| Compound | Space group | Case | Method | Result | lab value |
|---|---|---|---|---|---|
| Cu-Au-Sn compound CuAuSn | No. 216 | neutral gold on the copper site, 24-atom simulation cell | r²SCAN | mean density of states in a window of roughly ±0.4 eV centred on E_F 0.331 states/eV per atom | - |
| PdNb2S2Se4 | C2/m | sheet, 2 layers | optB88-vdW | workfunction 5.52 eV | - |
| Hf-Zr-Zn compound HfZr12Zn3 | No. 123 | neutral interstitial carbon atom, 32-atom supercell, referenced to the pure elements | r²SCAN | E_f -1.57 eV | - |
| NbGe | P213 | (001) surface, 15.3 Å film | HISS | mean density of states in a window of roughly ±0.2 eV centred on E_F 0.313 states/eV per atom | - |
| ZnSe | Fm-3m | - | HSE | mean density of states in a window of roughly ±0.4 eV centred on E_F 0.217 states/eV per atom; isotropic shear modulus μ (Hill approximation) 43.25 GPa; VRH-averaged elastic modulus E 109.8 GPa; elastic constant C11 129.9 GPa; elastic constant C12 53.88 GPa; elastic constant C44 47.13 GPa | ZnSe (F-43m): shear modulus = 29.1 GPa; ZnSe (cubic, F-43m): Young's modulus = 67.2 GPa |
| HfTi3Ge2 | Fmm2 | - | r²SCAN | mean density of states in a window of roughly ±0.4 eV centred on E_F 0.908 states/eV per atom; isotropic shear modulus μ (Hill approximation) 66.17 GPa; VRH-averaged elastic modulus E 170.7 GPa; ν_H 0.290; isotropic aggregate V_P 5.416 km/s; transverse acoustic velocity v_T in polycrystalline form 2.946 km/s | - |
| Hf-Fe-Co compound HfFeCo4 | No. 216 | gold on the cobalt site, 1-in-16 replacement | HSE | maximum spin magnetic moment on a single atom 3.363 Bohr magnetons | - |
| lanthanum ruthenium rhodium arsenide (LaRuRhAs2) | No. 119 | neutral rhodium vacancy, 25-atom simulation cell | r²SCAN | mean density of states in a window of roughly ±0.4 eV centred on E_F 0.514 states/eV per atom | - |